With DFT (r2SCAN), we obtain for the 193Ir Mössbauer spectrum of Pt2IrNi8 [P-1] a quadrupole splitting (Ir) of 1.00 mm/s, a field gradient Vzz (Ir) of 5.62 ×10²¹ V/m² and a field gradient's asymmetry (Ir) of 0.99. With HSE06 + SOC, we obtain for K3BAs2 [C2/c] a undoped conductivity over relaxation time (best conducting, 900 K) of 3.3e-05 ×10¹⁸ per Ω m s, a undoped conductivity over relaxation time (second, 900 K) of 1.9e-05 ×10¹⁸ per Ω m s and a undoped conductivity over relaxation time (third, 900 K) of 1.1e-05 ×10¹⁸ per Ω m s. Calculations on Mn on Si's site in SiSe2 [P21/c] (site 4e at 0.12 0.06 0.12, in the growth that favours it most) with r2SCAN+rVV10 with HSE06 band edges yield a formation energy with Fermi level in mid gap of 0.96 eV. Calculations on CaSn5Te6 [C2/m] (at 300 K) with r2SCAN+rVV10 yield a four phonon percent of heat carrying phonons scattering of 26. Calculations on Ga4IrCoY2 [Amm2] with DFT (r2SCAN) yield a quadrupole coupling size (Ir) of 178 MHz and a highest NQR line (Ir) of 100 MHz. With r2SCAN+rVV10, we obtain for beta-Hg3K2Ge2S8 a rms displacement at 298 K (K, a) of 0.156 Å, a rms displacement at 298 K (K, b) of 0.161 Å, a rms displacement at 298 K (K, c) of 0.154 Å, a rms displacement at 298 K (Hg, a) of 0.149 Å, a rms displacement at 298 K (Hg, b) of 0.176 Å and a rms displacement at 298 K (Hg, c) of 0.134 Å. With r2SCAN + SOC, we obtain for electrons in YSi3N5 [P212121] a highest power factor over relaxation time (900 K) of 19 ×10¹⁰ W/(m K² s). With r2SCAN with HSE06 band edges, we obtain for gadolinium incorporated on the zinc sublattice (Gd(Zn)) in ordered Mg0.75Zn0.25O [P4/mmm] (in the growth regime where the defect forms most readily) a formation energy with Fermi level in mid gap of 1.57 eV. With HSE06 + SOC, we obtain for electrons in iridium disulfide [Pnma] a highest power factor over relaxation time (with a coefficient of at least 100 microvolt per K, 300 K) of 4.4 ×10¹⁰ W/(m K² s). Calculations on KLaHgBr6 [P-31c] with r2SCAN+rVV10 yield a field gradient Vzz (Hg) of -1.69 ×10²¹ V/m², a field gradient's asymmetry (Hg) of 0.00, a quadrupole coupling size (Hg) of 15.8 MHz and a highest NQR line (Hg) of 7.89 MHz. Calculations on Ca2BaSb2 [P-3m1] with r2SCAN + SOC (remark: The undoped crystal's own electrons and holes change the coefficient by 10 μV/K or more up to 10¹⁸ per cm³ at 900 K, and the second set's often at heavier doping and lower temperature too. Those values hang on the gap, and on giving electrons and holes the same relaxation time. r2SCAN usually makes a gap too narrow. HSE06 gives these bands a gap of 1.62 eV) yield a undoped carriers of each sign (600 K) of 1.6e+14 per cm³. Calculations on AlFeHf [Imma] with r2SCAN + SOC yield an orbital moments (spins along b, Hf) of -0.055 μB, an orbital moments (spins along b, Al) of -0.008 μB, an orbital moments (spins along a, Hf) of -0.051 μB and an orbital moments (spins along a, Al) of -0.004 μB. With r2SCAN + SOC, we obtain for SnMnFe2 [I4mm] a magnetic anisotropy constant of -0.91 MJ/m³ and a magnetic anisotropy energy of -0.11 meV per magnetic atom. With r2SCAN + SOC, we obtain for Cr2Te3 [P-31c] an orbital moments (spins along c, Te) of 0.028 μB and an orbital moments (spins along [1 −1 0], Te) of 0.028 μB. Calculations on Ga2Ca3Si3O12 [Ia-3d] (absolute temperature 300 K) with DFT (r2SCAN) yield a frequency below which heat is carried (50%) of 65 cm-1 and a frequency below which heat is carried (90%) of 199 cm-1. With r2SCAN+rVV10, we obtain for ordered CdTe0.75Se0.25 [Pmm2] a rms displacement at 298 K (Cd, a) of 0.158 Å, a rms displacement at 298 K (Cd, b) of 0.156 Å, a rms displacement at 298 K (Cd, c) of 0.165 Å, a rms displacement at 298 K (Te, a) of 0.139 Å, a rms displacement at 298 K (Te, b) of 0.134 Å and a rms displacement at 298 K (Te, c) of 0.144 Å. Calculations on KBePO4 [Pna21] (at 300 K) with DFT (r2SCAN) yield a lattice thermal conductivity within one 100 nm grain (b) of 1.7 W/(m K) and a lattice thermal conductivity within one 100 nm grain (c) of 2.2 W/(m K). Calculations on the trigonal Si3N4(10-10)/GeSb2Te4(0001) interface with r2SCAN+rVV10 with HSE06 band edges (remark: this method missed its lab check) yield a conduction offset (film less substrate) of 3.99 eV. With r2SCAN with HSE06 band edges, we obtain for In on La's site in orthorhombic LaInO3 [Pnma] (in the growth that favours it most) a formation energy with Fermi level in mid gap of 0.98 eV. Calculations on CuIrCoTa [F-43m] with DFT (r2SCAN) yield a mean spins by Hirshfeld partitioning (Co) of 1.30 μB. Calculations on SbB3O6 [C2] with DFT (r2SCAN) yield a rms displacement at 298 K (Sb, a) of 0.075 Å, a rms displacement at 298 K (Sb, b) of 0.078 Å, a rms displacement at 298 K (Sb, c) of 0.085 Å, a rms displacement at 298 K (B, a) of 0.071 Å, a rms displacement at 298 K (B, b) of 0.092 Å and a rms displacement at 298 K (B, c) of 0.072 Å. With r2SCAN with HSE06 band edges, we obtain for scandium incorporated on the hafnium sublattice (Sc(Hf)) in monoclinic hafnium oxide a relaxation energy (electron capture at charge 0) of 1.07 eV. With GW (G₀W₀@r2SCAN), we obtain for BaCuSeF [P4/nmm] a calculated least direct gap of 2.91 eV, a quasiparticle weight at valence top of 0.73, a quasiparticle weight at conduction bottom of 0.80, a calculated band gap with spin-orbit coupling of 2.86 eV and a calculated least direct gap with spin-orbit coupling of 2.86 eV. Experimentally, it has a band gap of 3.0 eV (optical measurement) and a band gap of 3.0 eV (298 K, bulk sample, undoped). Calculations on ScCu2YO2Se2 [P4mm] with HSE06 + SOC yield a undoped Seebeck coefficient (900 K) of 146 μV/K.